Q: What does DFT (PBE) give for Ge2N2O (Cmc21, no. 36)?
A: The volume is 14.4 Å³/atom.
In the lab, it shows a volume of 13.68 Å³/atom (diffraction).

Q: What does MACE-MPA-0 (machine-learned potential) give for KLaZr2O6 (Amm2, no. 38)?
A: The volume is 14.7 Å³/atom.